Volume, by material and method

Ho3GaO6 (Cmc21). Calculations give 12.99 Å³/atom with HSE06, 12.96 Å³/atom with r²SCAN and 12.89 Å³/atom with r2SCANh. Measurements give 13.25 Å³/atom (diffraction).

Bi(IO3)3 (P21/c). Calculations give 15.68 Å³/atom with r²SCAN. Measurements give 15.37 Å³/atom (diffraction).

Cs3Er2I9 (P63/mmc). Calculations give 44.88 Å³/atom with r2SCAN+rVV10. In the lab it is 46.21 Å³/atom (diffraction).

Nd2Mo4O15 (P-1). Calculations give 15.85 Å³/atom with r²SCAN and 15.95 Å³/atom with HSE06. Measurements give 15.67 Å³/atom (diffraction).

C4H5N3O2 (P1). Calculations give 9.32 Å³/atom with r2SCAN+D4, 9.283 Å³/atom with r2SCAN+D3(BJ), 9.436 Å³/atom with PET-MAD-S 1.6+D3(BJ) (machine-learned potential), 9.193 Å³/atom with PBEsol+D3(BJ), 9.371 Å³/atom with r2SCAN+D3(BJ)-ATM, 9.263 Å³/atom with rVV10, 9.393 Å³/atom with PET-OMat-S+D3(BJ) (machine-learned potential) and 9.652 Å³/atom with optPBE-vdW. In the lab it is 9.69 Å³/atom (105 K, diffraction).

MnH10C8O12 (P-1). Calculations give 9.2 Å³/atom with r2SCAN+U+rVV10. In the lab it is 9.78 Å³/atom (298 K, diffraction).

LiO3 (Imm2). Calculations give 9.481 Å³/atom with vdW-DF-cx, 9.71 Å³/atom with r²SCAN, 8.661 Å³/atom with LDA, 9.482 Å³/atom with HSE06, 9.45 Å³/atom with r2SCAN+rVV10, 9.367 Å³/atom with PBEsol, 10.3 Å³/atom with BLYP and 9.375 Å³/atom with PET-MAD-S 1.6 (machine-learned potential). Measurements give 9.78 Å³/atom (diffraction).

Cs2CuNbSe4 (Fddd). Calculations give 35.15 Å³/atom with HSE06, 34.46 Å³/atom with r²SCAN, 34.44 Å³/atom with r2SCANh, 35.64 Å³/atom with PBE, 32.51 Å³/atom with PBEsol, 30.55 Å³/atom with LDA, 34.33 Å³/atom with revTPSS and 35.05 Å³/atom with PBE0. Experiment gives 33.39 Å³/atom (293 K, diffraction).

EuAgTiO4 (Pbcm). Calculations give 12.84 Å³/atom with r²SCAN. In the lab it is 12.78 Å³/atom (diffraction).

Cu3V2O8 (P-1). Calculations give 10.56 Å³/atom with r²SCAN, 12.67 Å³/atom with PBE0, 12.14 Å³/atom with HISS, 10.6 Å³/atom with r2SCAN+U, 12.77 Å³/atom with HSE06 and 13.21 Å³/atom with CHGNet 0.3.0 (machine-learned potential). Measurements give 11.98 Å³/atom (diffraction).

Rb2WS4 (Pnma). Calculations give 31.08 Å³/atom with r²SCAN and 29.77 Å³/atom with r2SCAN+rVV10. Measurements give 29.87 Å³/atom (diffraction).

beta-AgGaO2. Calculations give 13.81 Å³/atom with HSE06, 14.21 Å³/atom with PBE, 13.56 Å³/atom with r2SCANh, 13.42 Å³/atom with PBEsol, 13.58 Å³/atom with PET-MAD-S 1.6 (machine-learned potential), 13.4 Å³/atom with r2SCAN+rVV10, 14.2 Å³/atom with SevenNet-0 (machine-learned potential) and 13.63 Å³/atom with r²SCAN. Experiment gives 13.59 Å³/atom (293 K, diffraction).